Simulation summary

Q: What does rev-vdW-DF2 give for ZnTe (zinc telluride) in R3̄m, rhombohedral (remark: without LO-TO splitting)?
A: The highest Γ-point phonon frequency is 173 1/cm.
In experiments on ZnTe (F-43m), the highest zone-centre phonon is 176.8 cm⁻¹ (inelastic neutron scattering at room temperature).

Task: estimate the MACE-MPA-0 (machine-learned potential) result for Ba₂Pb₂As₂O in I4/mmm, tetragonal (remark: without LO-TO splitting).
Answer: highest Γ-point phonon frequency 159 1/cm

Q: What does GGA-PBEsol give for NaBVO₄ in I4̄, tetragonal (remark: without LO-TO splitting)?
A: The highest Γ-point phonon frequency is 946 1/cm.

Task: estimate the r²SCAN result for NbPt in P2/m, monoclinic (on the lattice of NbCu) (remark: without LO-TO splitting).
Answer: highest Γ-point phonon frequency 277 1/cm

Q: What does r²SCAN give for Fe3Co4Ge2 in P-3m1 (remark: without LO-TO splitting)?
A: The highest Γ-point phonon frequency is 286 1/cm.

Q: What does r²SCAN give for La₂Cu in P3̄m1, trigonal (remark: without LO-TO splitting)?
A: The highest Γ-point phonon frequency is 132 1/cm.

Q: What does GGA-PBEsol give for Mg₃Ir₂RuIn₃ in P6̄2m, hexagonal (remark: without LO-TO splitting)?
A: The highest Γ-point phonon frequency is 296 1/cm.

Task: estimate the r²SCAN result for In2TeS in Pmn21 (+1% uniaxial strain along [001]) (remark: without LO-TO splitting).
Answer: highest Γ-point phonon frequency 301 1/cm

Q: What does PET-OMat-S (machine-learned potential) give for Ti2Mo2CN3 in Imm2 (remark: without LO-TO splitting)?
A: The highest Γ-point phonon frequency is 672 1/cm.

Q: What does r²SCAN give for FePt₂Ni in P4/mmm, tetragonal (+1% biaxial strain in the (001) plane, other dimensions held) (remark: without LO-TO splitting)?
A: The highest Γ-point phonon frequency is 220 1/cm.

Q: What does r²SCAN give for Ag₄Au₂TaNbS₈ in P4̄m2, tetragonal (-3% biaxial strain in the (001) plane) (remark: without LO-TO splitting)?
A: The highest Γ-point phonon frequency is 390 1/cm.

Q: What does r²SCAN give for Fe₆AlGaSi₄ in I4/mmm, tetragonal (+3% uniaxial strain along [001], other dimensions held) (remark: without LO-TO splitting)?
A: The highest Γ-point phonon frequency is 424 1/cm.

Task: estimate the GGA-PBEsol result for In₃BN₃P in P3m1, trigonal (remark: without LO-TO splitting).
Answer: highest Γ-point phonon frequency 902 1/cm

Q: What does HSE06 give for Ba₂Cu₃AgO₄ in C2/m, monoclinic (at 4.5 GPa) (remark: without LO-TO splitting)?
A: The highest Γ-point phonon frequency is 639 1/cm.

Task: estimate the GGA-PBEsol result for Co2C in Pnnm (-1.2% uniaxial strain along [100]) (remark: without LO-TO splitting).
Answer: highest Γ-point phonon frequency 709 1/cm

Q: What does GGA-PBEsol give for ordered In₀.₇₅Al₀.₂₅P in P4̄m2, tetragonal (remark: without LO-TO splitting)?
A: The highest Γ-point phonon frequency is 406 1/cm.

Task: estimate the vdW-DF3-opt1 result for gamma′-TaCo₃ (+1.5% biaxial strain in the (001) plane) (remark: without LO-TO splitting).
Answer: highest Γ-point phonon frequency 262 1/cm

Task: estimate the r²SCAN+D3(BJ)-ATM result for SrAgSCl in P4/nmm, tetragonal (+2.4% uniaxial strain along [001], other dimensions held) (remark: without LO-TO splitting).
Answer: highest Γ-point phonon frequency 275 1/cm

Q: What does HSE06+D3 give for SiCl₄ (tetrachlorosilane) in I4̄2m, tetragonal (on the lattice of SiBr4) (remark: without LO-TO splitting)?
A: The highest Γ-point phonon frequency is 600 1/cm.

Task: estimate the HSE06 result for SrRu₂GeAs in I4mm, tetragonal (+1% biaxial strain in the (001) plane) (remark: without LO-TO splitting).
Answer: highest Γ-point phonon frequency 280 1/cm

Q: What does r²SCAN give for LaRhTe in F-43m (remark: without LO-TO splitting)?
A: The highest Γ-point phonon frequency is 152 1/cm.

Q: What does SevenNet-l3i5 (machine-learned potential) give for KRbNaBiF₆ in F4̄3m, cubic (on the lattice of KRbNaInF6) (remark: without LO-TO splitting)?
A: The highest Γ-point phonon frequency is 526 1/cm.

Task: estimate the GGA-PBEsol result for Nb₂Pt in I4/mcm, tetragonal (at 12 GPa) (remark: without LO-TO splitting).
Answer: highest Γ-point phonon frequency 291 1/cm

Q: What does GGA-PBEsol give for SrAgBi in P6₃mc, hexagonal (on the lattice of CaAgBi) (remark: without LO-TO splitting)?
A: The highest Γ-point phonon frequency is 159 1/cm.

Task: estimate the GGA-PBEsol result for CuAl2-type Ta2Ni in I4/mcm (+3% biaxial strain in the (001) plane) (remark: without LO-TO splitting).
Answer: highest Γ-point phonon frequency 364 1/cm

Task: estimate the GGA-PBEsol result for MgSn2O5 in Cmcm (remark: without LO-TO splitting).
Answer: highest Γ-point phonon frequency 729 1/cm

Q: What does BEEF-vdW give for TiRh₃ in Pm3̄m, cubic (-3% uniaxial strain along [111]) (remark: without LO-TO splitting)?
A: The highest Γ-point phonon frequency is 239 1/cm.

Task: estimate the r²SCAN result for LaZnAl in Imm2, orthorhombic (-1% biaxial strain in the (001) plane) (remark: without LO-TO splitting).
Answer: highest Γ-point phonon frequency 270 1/cm

Task: estimate the GGA-PBEsol result for Li₂MgH₄ in I4/mmm, tetragonal (remark: without LO-TO splitting).
Answer: highest Γ-point phonon frequency 1689 1/cm

Q: What does r²SCAN give for β-tungsten (-2.4% biaxial strain in the (110) plane) (remark: without LO-TO splitting)?
A: The highest Γ-point phonon frequency is 275 1/cm.

Task: estimate the GGA-PBEsol result for Rh₂CoAl₃ in P4/mmm, tetragonal (remark: without LO-TO splitting).
Answer: highest Γ-point phonon frequency 407 1/cm

Q: What does r²SCAN+D3(BJ) give for TiTe₃ (titanium tritelluride) in Cmcm, orthorhombic (remark: without LO-TO splitting)?
A: The highest Γ-point phonon frequency is 259 1/cm.